Calculated properties

With DFT (r2SCAN), we obtain for elpasolite InKRb2F6 ((001) in-plane biaxial strain of +2.4%) a calculated lowest direct bandgap of 6.233 eV.

With GLLB-SC, we obtain for InScO3 (P3m1) (+2.4% biaxial strain in the (11-20) plane) a calculated lowest direct bandgap of 4.086 eV.

With PBE+D3(BJ), we obtain for Mo3WSe8 (No. 187) (uniaxial [1-100] strain of +1%, laterally clamped) a calculated lowest direct bandgap of 1.316 eV.

Calculations on Zn2HgSeTe2 (No. 156) ((10-10) in-plane biaxial strain of +1.5%) with rSCAN yield a calculated lowest direct bandgap of 0.331 eV.

With DFT-PBEsol, we obtain for Zr2Hf3O10 (No. 166) (at p = 8 GPa) a calculated lowest direct bandgap of 3.733 eV.

With PBE+U, we obtain for α-PbO2-type SnO2 a calculated lowest direct bandgap of 1.117 eV. As measured, SnO2 (Pbcn) has a band gap of 3.74 eV (film, optical transmission).

Calculations on cubic TaNaO3 (No. 221) with DFT (LDA) yield a calculated lowest direct bandgap of 2.997 eV. In the lab, TaNaO3 (orthorhombic perovskite, Pnma) shows a band gap of 4.0 eV.

With GFN1-xTB (tight binding), we obtain for SnSi11 (No. 8) (at p = 2 GPa) a calculated lowest direct bandgap of 0.239 eV.

With DFT (r2SCAN), we obtain for AlGaIn4As6 (No. 8) (at p = 1 GPa) a calculated lowest direct bandgap of 0.545 eV.

With HSEsol, we obtain for cubic LaAlO3 (Pm-3m) a calculated lowest direct bandgap of 4.910 eV. Measurements on LaAlO3 (rhombohedral perovskite, R-3c) find a band gap of 5.5 eV (single crystal, 300 K, VUV optical absorption).

With hybrid DFT (HSE06), we obtain for chalcopyrite AlCuTe2 a calculated lowest direct bandgap of 1.976 eV. Experimentally, AlCuTe2 (I-42d) has a band gap of 2.06 eV.

With DFT-PBEsol, we obtain for Pb7SeTe6 (C2/m) (+1.6% biaxial strain in the (001) plane) a calculated lowest direct bandgap of 0.586 eV.

Calculations on Sn2PbBaO6 (No. 38) ((100) in-plane biaxial strain of -4.5%, no out-of-plane cell relaxation) with DFT-PBEsol yield a calculated lowest direct bandgap of 2.716 eV.

With HSE06@PBE, we obtain for Pb4SSe3 (No. 123) a calculated lowest direct bandgap of 0.469 eV.

Calculations on Ag3Na3Tl2Se4 (No. 8) with HSE06@PBE yield a calculated lowest direct bandgap of 1.657 eV.

With HSE06@PBE, we obtain for ZnCdSSe (No. 156) ((11-20) in-plane biaxial strain of +3%) a calculated lowest direct bandgap of 1.281 eV. Measurements on Cd0.5Zn0.5S0.5Se0.5 (wurtzite, P63mc) find a band gap of 2.45 eV (film, 300 K, optical transmission).

Calculations on GeO2 (No. 15) with HSE06@PBE yield a calculated lowest direct bandgap of 5.225 eV. As measured, GeO2 (rutile, P42/mnm) has a band gap of 4.68 eV.

Calculations on Hf2ZrTiO8 (P-42m) (-3% uniaxial strain along [110]) with DFT-PBE yield a calculated lowest direct bandgap of 3.424 eV.

With hybrid DFT (HSE06), we obtain for GaInP2 (No. 115) (in the unit cell of InGaAs2) a calculated lowest direct bandgap of 0.769 eV. When unstrained GaInP2 (alloy, F-43m) is measured, the band gap is 1.9 eV (295 K).

With DFT (LDA), we obtain for zinc-blende GaAs (F-43m) (+1% biaxial strain in the (001) plane) a calculated lowest direct bandgap of 0.272 eV. In experiments on unstrained GaAs (F-43m), the band gap is 1.35 eV (direct).

With GW (G₀W₀@LDA), we obtain for antifluorite Rb2S ((001) in-plane biaxial strain of -3%, no out-of-plane cell relaxation) a calculated lowest direct bandgap of 4.068 eV.

With HSEsol, we obtain for Al3PAsSb (No. 8) (in the unit cell of Ga3PAsSb) a calculated lowest direct bandgap of 1.520 eV.

Calculations on galena (PbS) (No. 225) ((001) in-plane biaxial strain of -1%) with HSE06@PBE yield a calculated lowest direct bandgap of 0.781 eV. Experimentally, unstrained PbS (rocksalt, Fm-3m) has a smallest direct gap of 0.41 eV (300 K).

With hybrid DFT (HSE06), we obtain for ScKPBr (No. 160) a calculated lowest direct bandgap of 3.131 eV.

Calculations on B1 SrO (-1% uniaxial strain parallel to [001]) with HSE06@PBE yield a calculated lowest direct bandgap of 5.065 eV. When SrO (Fm-3m) is measured, the smallest direct gap is 5.79 eV (at X, at an unstated temperature, by optical measurements, on a single crystal).

With rev-vdW-DF2, we obtain for H2O (No. 102) (+2.4% uniaxial strain parallel to [001]) a calculated lowest direct bandgap of 5.474 eV. Experimentally, unstrained H2O (ice, P63/mmc) has an optical gap of 7.4 eV (ultraviolet absorption edge).

With DFT-PBE, we obtain for Mg4OSe3 (No. 160) a calculated lowest direct bandgap of 1.423 eV.

Calculations on AuSi2N3 (No. 36) ((100) in-plane biaxial strain of +1.2%) with HSE06@PBE yield a calculated lowest direct bandgap of 2.871 eV.

Calculations on ZnCdSe2 (No. 156) with HSE06@PBE yield a calculated lowest direct bandgap of 1.523 eV. When ZnCdSe2 (alloy, F-43m) is measured, the band gap is 2.1 eV (experimental value quoted from Adachi's 2009 compilation).

With DFT (LDA), we obtain for Ti2HfSrBa2O9 (No. 65) ((001) in-plane biaxial strain of -1%) a calculated lowest direct bandgap of 2.159 eV.

Calculations on CaCN2 (No. 166) (-2.4% uniaxial strain parallel to [11-20]) with HSE06@PBE yield a calculated lowest direct bandgap of 5.406 eV.

Calculations on wadsleyite (Mg2SiO4) (-0.5% uniaxial strain parallel to [001]) with DFT-PBEsol yield a calculated lowest direct bandgap of 4.614 eV. In experiments on unstrained Mg2SiO4 (forsterite, Pnma), the optical gap is 7.5 eV (single crystal, onset of absorption, possibly excitonic, band gap may be higher, optical transmission).